Simulation summary

TiCu [P-6m2, No. 187] (under 4.5 GPa pressure) was studied in DFT-PBEsol, where its volume equals 13.3 Å³/atom. Experiment gives TiCu (P4/mmm) at ambient pressure a volume of 14.08 Å³/atom (diffraction).
SrCrMnO4 [Pmmn, No. 59] was studied in PBE+U, where its volume equals 13.3 Å³/atom.
Within PET-OMat-S (machine-learned potential), TiCoAl2 [R-3m, No. 166] is found to have a volume of 14.5 Å³/atom.
Within MACE-MPA-0 (machine-learned potential), rock-salt HgTe is found to have a volume of 29.5 Å³/atom. In experiments on HgTe (F-43m), the volume is 33.50 Å³/atom (diffraction).